AgNi2Ru (R-3m, No. 166) was studied in HSE06, where its V/N equals 13.0 A^3/atom.
Within r2SCAN, SrO (P63/mmc, No. 194) (hexagonal wurtzite as starting point) is found to have an energy difference ΔE vs. the rock salt (B1) structure of 86.31 meV atom⁻¹.
Within r2SCAN, Zn5Sr (F-43m, No. 216) (remark: doubtful) is found to have an average DOS within approximately ±0.2 eV of the Fermi level of 0.411 states/eV per atom.
Within r2SCAN, Cu3MnAu8 (C2/m, No. 12) is found to have a magnetic moment per atom of 0.38 Bohr magnetons per atom.
Within PBEsol, Sr4S3O (C2/m, No. 12) is found to have an average electron effective mass of 0.61 m_e.
TaHfSi (Ima2, No. 46) was studied in PET-OMat-S (machine-learned potential), where its lowest q = 0 optical phonon frequency ν_opt (minus sign if imaginary) equals 102.3 cm-1.
Within PET-OMat-S (machine-learned potential), ordered ScP0.25As0.75 (Cmmm, No. 65) (under uniaxial strain of +3% in the [010] direction) is found to have a lowest q = 0 optical phonon frequency ν_opt (minus sign if imaginary) of 108.8 cm-1.
Within MACE-MPA-0 (machine-learned potential), BiSnAu (F-43m, No. 216) is found to have a longitudinal wave velocity of the polycrystalline aggregate of 2.481 km s⁻¹, an isotropic aggregate VS of 0.767 km s⁻¹ and a Debye temperature ΘD from the average sound velocity of 85.64 K.
Pb4CdS5 (I4) was studied in PBEsol, where its V/N equals 24.6 A^3/atom.
ordered Cd0.2Zn0.8S0.2Se0.8 (I-4m2, No. 119) was studied in PBEsol, where its average electron effective mass equals 0.10 m_e.
AgYSe2 (P3m1, No. 156) (lattice parameters set to YAgS2 values) was studied in r2SCAN, where its theoretical direct band gap equals 2.448 eV.
Within r2SCAN, NaSr2LiCl6 (R3) is found to have an ε(0) of 6.9.
TlKSe3 (Cmc21, No. 36) was studied in LDA, where its V/N equals 26.9 A^3/atom.
Within HSE06, Cu5InAl4 (P4/mmm) is found to have a heat of formation of -0.11 eV atom⁻¹.
CoMoEuP2 (I-4m2, No. 119) was studied in LDA+U, where its average DOS within approximately ±0.2 eV of the Fermi level equals 0.739 states/eV per atom, its DOS spin polarization near EF equals 5.41 % and its maximum site-projected spin moment equals 6.704 Bohr magnetons.
Within PBEsol, PtPdBa2H8 (C2/m, No. 12) is found to have a heat of formation of -0.52 eV atom⁻¹.
When unstrained ZnS (F-43m) is measured, the highest zone-centre phonon is 278 cm⁻¹ (at 16 K, by Raman scattering). Within r2SCAN, 15R-ZnS (under biaxial strain of +4.5% in the (0001) plane) (remark: without LO-TO splitting) is found to have a top zone-centre optical mode of 328 cm-1.
Within PBEsol, InMn2AgTe4 (I-42m, No. 121) (under biaxial strain of -0.75% in the (001) plane) is found to have a lowest q = 0 optical phonon frequency ν_opt (minus sign if imaginary) of 35.07 cm-1.
Sn3NbS7Se (P3m1, No. 156) was studied in TPSS (remark: doubtful: it includes the strain energy of another functional's geometry), where its heat of formation equals -0.52 eV atom⁻¹.
HfTiGaC (P-3m1) was studied in PBEsol, where its incompressibility equals 147 GPa.
Co2Pd3Mg (P-3m1, No. 164) was studied in PET-OMat-S (machine-learned potential), where its V/N equals 14.2 A^3/atom.
Within PBEsol, Ca3STe2 (I4/mmm, No. 139) (remark: without LO-TO splitting) is found to have a top zone-centre optical mode of 250 cm-1.
ordered Sn0.5Ge0.5AsSe (Pnna, No. 52) was studied in PET-OMat-S+D3(BJ) (machine-learned potential), where its G_VRH equals 14.89 GPa, its E_VRH equals 37.85 GPa, its largest normal-mode wavenumber at the simulation cell's Brillouin-zone center equals 295.7 cm-1, its energy of mixing ΔE_mix (reference states: GeAsSe and SnAsSe, both in space group Pnna) equals 4.999 meV atom⁻¹ and its Poisson's ratio (Voigt–Reuss–Hill average) equals 0.271.
W2Mo2Al3Pt (Cmm2) (on the lattice of W2Mo2Ir3Pt) was studied in r2SCAN, where its average DOS within approximately ±0.2 eV of the Fermi level equals 0.526 states/eV per atom.